Within MACE-MPA-0 (machine-learned potential), Co<sub>5</sub>Ir (Cmmm, orthorhombic) (-3% [100] uniaxial strain) is found to have a cell volume per atom of 11.6 Å³ per atom.
As measured, GeBi4Te7 (P-3m1) has a band gap of 0.17 eV (layered, alternating Bi2Te3 quintuple and GeBi2Te4 septuple layers, PbBi4Te7 type, single crystal, 23 K, ARPES). GeBi<sub>4</sub>Te<sub>7</sub> (P-3m1, trigonal) was studied in LDA, where its calculated band gap E<sub>g</sub> equals 0.33 eV.
Within GGA-PBE, NbGaO<sub>2</sub>Se<sub>2</sub> (Cmmm, orthorhombic) (remark: doubtful: it includes the strain energy of another functional's geometry) is found to have a ΔH<sub>f</sub> of -1.11 eV per atom.
L10 NiPt (at a pressure of 16 GPa) was studied in WC, where its density of states N(E) averaged over approximately E<sub>F</sub> ± 0.2 eV equals 1.771 states/eV per atom.
ordered W<sub>0.75</sub>Mo<sub>0.25</sub>S<sub>2</sub> (Imm2, orthorhombic) (-1.5% [100] uniaxial strain) was studied in PET-MAD-S 1.6+D3(BJ) (machine-learned potential), where its cell volume per atom equals 17.7 Å³ per atom.
Within GGA-PBE, IrWO<sub>6</sub> (P4/mmm, tetragonal) (+2.4% [001] uniaxial strain) is found to have a density of states N(E) averaged over approximately E<sub>F</sub> ± 0.2 eV of 0.407 states/eV per atom.
Al2PSb (R3m) was studied in GGA-PBEsol, where its ΔH<sub>f</sub> equals -0.26 eV per atom.
Experiment gives In2Au (Fm-3m) a formation enthalpy of -18 kcal/mol (298.15 K). Within PET-OMat-S (machine-learned potential), In<sub>2</sub>Au (P-3m1, trigonal) (remark: doubtful: it relaxed to a cell whose proportions differ from the given one's by over 8%) is found to have a ΔH<sub>f</sub> of -0.15 eV per atom.
Within LDA, Sn<sub>3</sub>Ag<sub>11</sub>NiSb (Pm, monoclinic) is found to have a density of states N(E) averaged over approximately E<sub>F</sub> ± 0.4 eV of 0.314 states/eV per atom.
Within EAM (force field), AlCuNi (P3m1, trigonal) (remark: doubtful: it relaxed to a cell whose proportions differ from the given one's by over 8%) is found to have an elastic constant C<sub>44</sub> of 20.82 GPa, a Poisson's ratio (Voigt–Reuss–Hill average) of 0.336, a polycrystalline P-wave velocity of 3.980 km/s, a transverse elastic wave velocity in the polycrystal of 1.977 km/s and a θ<sub>D</sub> from elastic constants of 280.2 K.
Within GGA-PBEsol, MoW<sub>2</sub>Si<sub>6</sub> (C2/m, monoclinic) ((010) in-plane biaxial strain of -0.5%) is found to have a cell volume per atom of 13.2 Å³ per atom.
WMoSe2Te2 (P3m1) (at 4.5 GPa) was studied in optB88-vdW, where its cell volume per atom equals 22.2 Å³ per atom.